Simulation summary

Formula	Symmetry	System	Method	Remark	Result	expt.
NbRh	P4/mmm	-	optB88-vdW	-	DOS within ~0.2 eV of E_F 0.861 states/eV per atom; average Fermi velocity 5.950 10⁵ m/s	-
octafluoronaphthalene (C10F8)	-	at 1 GPa	PET-OMat-S+D3(BJ) (machine-learned potential)	-	V/N 11.9 Å³ per atom	C10F8 (P21/c) at ambient pressure: volume 11.76 Å³/atom (100 K, diffraction)
SrCaAu2Pb2	P-3m1	-	LDA	doubtful: it includes the strain energy of another functional's geometry	E_f -0.62 eV per atom	-
CdSiF6	R-3	-	PET-MAD-S 1.6 (machine-learned potential)	-	V/N 12.3 Å³ per atom	-
AgBi2S3Cl	P2_1/m	-1% biaxial strain in the (001) plane	PBEsol	-	largest Bi–ligand distance in the first coordination shell 3.208 Å; out-of-plane strain ε_⊥ for the (001) orientation 1.158 %	-
CaSnO3	R-3	+1.5% shear strain between [0001] and [1-100]	HSE06	-	calculated smallest direct gap 5.102 eV; E_strain 0.555 meV atom⁻¹; shear component of the stress tensor 0.883 GPa	-
Hf3V2Se9Te	P3m1	-	rVV10	-	DOS within ~0.4 eV of E_F 0.434 states/eV per atom; spin polarisation of the electronic states near the Fermi level 64.27 %; max. atomic spin moment m_s 1.332 Bohr magnetons	-
TlF	Pbcm	-	r²SCAN+rVV10	-	a 6.046 Å; b-axis length 5.346 Å; cell parameter along the c axis 5.046 Å; crystal density 9.097 g/cm3; mean nearest-neighbor separation 2.434 Å; minimum nearest-neighbour distance for Tl 2.434 Å	a = 6.096, b = 5.489, c = 5.183 Å (diffraction, on the paper's own axes), density 8.36 g/cm³ (orthorhombic)
SrCu2O4	I4_1/a	-	PBEsol+DMFT	-	highest long-lived on-site d-electron moment in the paramagnetic (PM) phase 0.000 Bohr magnetons; maximum equal-time d-shell moment 0.833 Bohr magnetons	-
Nb3MoAl4	Amm2	-	HSE06	-	calculated band gap 0.00 eV	-
BiInTeSe	R3m	-	SevenNet-0 (machine-learned potential)	doubtful: it relaxed to a cell whose proportions differ from the given one's by over 8%	lowest q = 0 optical phonon frequency ν_opt (minus sign if imaginary) 38.52 cm⁻¹	-
brownmillerite Sr2Fe2O5	Pbcm	+1.6% uniaxial strain along [010]	PBEsol	-	calculated band gap 0.00 eV	Sr2Fe2O5 (Ima2): band gap 2.0 eV (film, optical transmission edge)
Ga3AlPAs3	P3m1	-1% biaxial strain in the (10-10) plane	BLYP	-	calculated band gap 0.92 eV	-
Ta4Se3S5	R3m	-	rVV10	-	E_f -0.97 eV per atom	-
Cu2AlGaO4	R-3m	-	r²SCAN+D3(BJ)-ATM	doubtful	directionally averaged hole effective mass (harmonic mean) 1.981 m_0	-
Co4Pd5In	P4/mmm	-	PBEsol	without LO-TO splitting	highest Γ-point phonon frequency 236 cm⁻¹	-
Ga3Al3As2Sb4	P3m1	-2.4% biaxial strain in the (10-10) plane	optPBE-vdW	-	V/N 27.5 Å³ per atom	-
Li2Nb2SeS5	Cm	-	SevenNet-0 (machine-learned potential)	-	V/N 18.1 Å³ per atom	-
Au2PdAg	Fm-3m	-	r2SCAN	-	DOS within ~0.2 eV of E_F 0.269 states/eV per atom; average Fermi velocity 9.699 10⁵ m/s; stiffness matrix element C11 133.3 GPa; stiffness matrix element C12 148.2 GPa; stiffness matrix element C44 77.38 GPa	-
NbRu4Ge3	Pmmm	-	PET-MAD-S 1.6 (machine-learned potential)	-	lowest q = 0 optical phonon frequency ν_opt (minus sign if imaginary) 73.88 cm⁻¹	-
MgMnCu4Al2	P4/mmm	-	PET-OMat-S (machine-learned potential)	not the ground state	V/N 13.5 Å³ per atom	-
Zr3Se	Cmcm	-	HISS	-	DOS within ~0.2 eV of E_F 0.340 states/eV per atom	-
LiIn5S4Se4	P-42m	+2% uniaxial strain along [110], other dimensions held	r2SCAN	-	mean nearest-neighbor separation 2.508 Å; shortest bond length from Li to its first coordination sphere 2.454 Å; largest Li–ligand distance in the first coordination shell 2.461 Å	-
In4GaScP6	Pmm2	-	r2SCAN	-	E_f -0.50 eV per atom	-